Computed values

We ran HSE06+BSE on scandium gallium oxide (ScGaO3) (space group Pcca) and found that its index of refraction n at a wavelength of 589 nm accounting for electron-hole attraction is 2.018. When barium bismuth niobium oxide (Ba2BiNbO6) (space group R-3) (+2% biaxial (0001) strain at constant perpendicular cell length) is calculated with HSE06+BSE, the index of refraction n at a wavelength of 589 nm accounting for electron-hole attraction is 2.580. When ordered Sn0.25Si0.75O2 (space group Cmmm) (fixed GeSi3O8 cell) is calculated with HSE06+BSE, the index of refraction n at a wavelength of 589 nm accounting for electron-hole attraction is 1.804. We ran HSE06+BSE on GaAl6BN8 (space group P-4m2) (ε_biax = -1% in the (001) plane) and found that its index of refraction n at a wavelength of 589 nm accounting for electron-hole attraction is 2.236. We ran HSE06+BSE on zinc-blende AlP (ε_biax = -0.5% in the (110) plane) and found that its index of refraction n at a wavelength of 589 nm accounting for electron-hole attraction is 3.107. As measured, unstrained AlP (F-43m) has a refractive index of 3.03 (near the band-gap wavelength). We ran HSE06+BSE on barium zirconium oxide (BaZrO3) (space group I4/mcm) and found that its index of refraction n at a wavelength of 589 nm accounting for electron-hole attraction is 2.236. We ran HSE06+BSE on HfZrGe2O8 (space group I-4m2) (ε_biax = +0.8% in the (100) plane) and found that its index of refraction n at a wavelength of 589 nm accounting for electron-hole attraction is 2.083. We ran HSE06+BSE on Li2GaBS4 (space group I-4) and found that its index of refraction n at a wavelength of 589 nm accounting for electron-hole attraction is 2.443. We ran HSE06+BSE on CaGe4O9 (space group C2) (ε_biax = -1% in the (010) plane) and found that its index of refraction n at a wavelength of 589 nm accounting for electron-hole attraction is 1.877. When rhombohedral perovskite LaAlO3 (shear strain of +1.5% between the [1-100] and [11-20] directions) is calculated with G0W0+BSE, the index of refraction n at a wavelength of 589 nm accounting for electron-hole attraction is 2.123. As measured, unstrained LaAlO3 (R-3c) has a refractive index of 2 (at 1240 nm, spectroscopic ellipsometry). We ran HSE06+BSE on IrPS (space group P213) and found that its index of refraction n at a wavelength of 589 nm accounting for electron-hole attraction is 3.860. When Sc2InAlN4 (space group Pm) (+1.5% biaxial strain in the (010) plane) is calculated with G0W0+BSE, the index of refraction n at a wavelength of 589 nm accounting for electron-hole attraction is 2.628. When ilmenite-type MgGeO3 (space group R-3) (-3% uniaxial strain along [0001]) is calculated with HSE06+BSE, the index of refraction n at a wavelength of 589 nm accounting for electron-hole attraction is 1.908. In experiments on unstrained MgGeO3 (phase not stated), the refractive index is 1.741 (at 589 nm, least principal value). We ran HSE06+BSE on magnesium cadmium zinc oxide (Mg2CdZn3O6) (space group P3m1) and found that its index of refraction n at a wavelength of 589 nm accounting for electron-hole attraction is 2.116. When AlGeO3 (space group P-31m) is calculated with HSE06+BSE, the index of refraction n at a wavelength of 589 nm accounting for electron-hole attraction is 1.881. We ran HSE06+BSE on ordered Ga0.5Al0.5N (space group P4/nmm) (external pressure of 5 GPa) and found that its index of refraction n at a wavelength of 589 nm accounting for electron-hole attraction is 2.412.